DFT results

Formula & Space group & Case & Functional & Remark & Result & measured \\
\hline
Sn$_{3}$Ge$_{9}$Si$_{4}$ & P3m1 & - & PET-OMAD-S (machine-learned potential) & - & K$_{0}$ 62 GPa & - \\
TaWAl$_{10}$ & P312 & neutral Ta-on-Al antisite defect (Ta$_\text{Al}$) (site 2 of 5), 36-atom supercell, referenced to the pure elements & PBE & - & E$_{f}$ -0.36 eV & - \\
SnGe$_{2}$Si$_{21}$ & Cmm2 & - & PBE & - & average nearest-neighbor distance around Sn (CN = 4) 2.577 Å & - \\
CrTaC$_{2}$ (10$\bar{1}$0) & R$\bar{3}$m & 5.3 Å thick layer & MACE-MPA-0 (machine-learned potential) & - & γ$_{surf}$ 2.62 J m⁻² & - \\
SiGeC2 & P-4m2 & (100) surface, 4.7 Å film, hydrogen-capped & r2SCAN & - & E$_{vac}$ − E$_{VBM}$ 5.06 eV & - \\
Ge$_{2}$Sb$_{2}$Se$_{5}$ & P$\bar{3}$m1 & nanosheet, 2-layer & rev-vdW-DF2 & - & E$_{vac}$ − E$_{VBM}$ 5.15 eV & - \\
beta-BiAsO$_{4}$ & - & - & PBE & - & calculated E$_{gap}$ 2.71 eV & - \\
FeB & - & slab model of the (001) surface, thickness ≈ 8 Å, Co substituted for the outermost Fe & revPBE & - & net spin moment 0.67 μ_B/atom & - \\
CrS$_{2}$ & I$\bar{4}$2d & - & LDA & - & density of states N(E) averaged over approximately E$_{F}$ ± 0.2 eV 0.437 states/eV per atom; near-E$_{F}$ spin polarization 98.59 %; maximum site-projected spin moment 2.344 μB & - \\
Sn$_{2}$PtS$_{3}$Se$_{3}$ & Cm & nanosheet, layer number N = 1 & r2SCAN+rVV10 & - & orientationally averaged effective hole mass (harmonic average) 0.404 m_e & - \\
WMoN$_{2}$ & Pmm2 & neutral vacant W site (Va$_\text{W}$), 32-atom supercell, referenced to the pure elements & PET-OMAD-S (machine-learned potential) & - & E$_{f}$ -1.95 eV & - \\
MgZn$_{3}$O$_{4}$ & Pmm2 & - & PBE & - & a 3.276 Å; lattice parameter b 6.535 Å; lattice constant c 4.606 Å & - \\
Rb$_{4}$F$_{2}$BrCl & P4/m & - & revPBE+D3(BJ) & doubtful: it includes the strain energy of another functional's geometry & ΔE$_{mix}$ vs. P4/mbm Rb$_{2}$FBr and P4/mbm Rb$_{2}$FCl 1.831 meV per atom & - \\
WS$_{2}$ & P6$_{3}$/mmc & - & rev-vdW-DF2 & - & orientationally averaged effective hole mass (harmonic average) 0.619 m_e & WS2 (single layer, P63/mmc): hole mass 0.4 m_e (monolayer, film, 110 K, ARPES) \\
NiAl & R$\bar{3}$m & substitutional Hg impurity at the Al site (Hg$_\text{Al}$), 1 out of 16 & LDA & - & density of states N(E) averaged over approximately E$_{F}$ ± 0.4 eV 0.510 states/eV per atom & - \\
Zr$_{2}$SnSiO$_{8}$ & I$\bar{4}$m2 & substitutional Al impurity at the Si site (Al$_\text{Si}$), 1 out of 4 & PBE & - & energy of substitution 2.26 eV & - \\
silver subfluoride (Ag$_{2}$F) & P$\bar{3}$m1 & (10$\bar{1}$0) surface, 7.6 Å thick layer & PBEsol & - & calculated E$_{gap}$ 0.00 eV & bulk Ag2F (hexagonal, P-3m1): band gap 0 eV (a metal, no gap) \\
TiGeO$_{4}$ (100) & Pmn2$_{1}$ & 5.8 Å thick layer & LDA+U & - & electron affinity (EA) 5.04 eV & - \\
ilmenite-type ZnTiO$_{3}$ (0001) & - & 4.6 Å thick layer & LDA & - & electron affinity (EA) 3.32 eV & - \\
ZrTe$_{2}$ & P$\bar{3}$m1 & - & LDA (VWN) & - & density of states N(E) averaged over approximately E$_{F}$ ± 0.2 eV 0.344 states/eV per atom; avg. Fermi velocity v$_{F}$ 5.334 10⁵ m/s & - \\
Cs$_{2}$RbAgF$_{6}$ & Fm$\bar{3}$m & - & PBE & doubtful: the average over energy may be far from the value at the Fermi level itself, and can even change the other way & density of states N(E) averaged over approximately E$_{F}$ ± 0.4 eV 0.549 states/eV per atom & - \\
zinc-blende GaSb (110) & - & 4.3 Å thick layer & HSE06 & - & electron affinity (EA) 3.67 eV & electron affinity 4.06 eV (single crystal, (110) face, photoelectric threshold minus gap) \\
PdAl2 & Fm-3m & (311) surface, 5.3 Å film & LDA & doubtful: it includes the strain energy of another functional's geometry & γ$_{surf}$ 1.78 J m⁻² & - \\
ferrite (Fe) & - & (001) surface, 4.2 Å thick layer & PBEsol & - & γ$_{surf}$ 3.02 J m⁻² & Fe (α (bcc), Im-3m): mean surface energy 2.2 J/m² \\
WGeSi & I4mm & - & PBE & doubtful: it includes the strain energy of another functional's geometry & formation energy per atom -0.07 eV atom⁻¹ & - \\
4H-SnSe$_{2}$ & - & nanosheet, 5-layer & PET-MAD-S 1.6+D3(BJ) (machine-learned potential) & - & cleavage energy 0.32 J m⁻² & - \\
RbAlF$_{4}$ & P4/mbm & - & PBEsol & - & static dielectric constant ε$_{0}$ 7.0 & - \\
GaAlS$_{3}$ (001) & C2/m & 13.8 Å thick layer & LDA & - & E$_{vac}$ − E$_{VBM}$ 6.50 eV & - \\
Sn$_{4}$SSe$_{7}$ & P3m1 & substitutional As impurity at the Se site (As$_\text{Se}$) (site 5 of 7), 1 out of 21 & PBE+D3(BJ) & doubtful & M$_{tot}$ per cell 0.189 μB; maximum site-projected spin moment 0.030 μB & - \\
Na$_{4}$Au$_{2}$SbAs & Amm2 & - & r2SCAN & doubtful: it includes the strain energy of another functional's geometry & formation energy per atom -0.56 eV atom⁻¹ & - \\
KLaHf$_{2}$O$_{6}$ & I$\bar{4}$2m & - & PBEsol & - & a 5.688 Å; lattice constant c 8.323 Å; ρ 7.783 g/cm^3; mean nearest-neighbour (NN) spacing 2.179 Å; minimum atomic pair distance r$_{min}$ 2.076 Å & - \\
WSeS & P$\bar{6}$m2 & neutral vacant W site (Va$_\text{W}$) (next to 6 S), 24-atom supercell, referenced to the pure elements & MACE-MPA-0+D3(BJ) (machine-learned potential) & - & E$_{f}$ 4.44 eV & - \\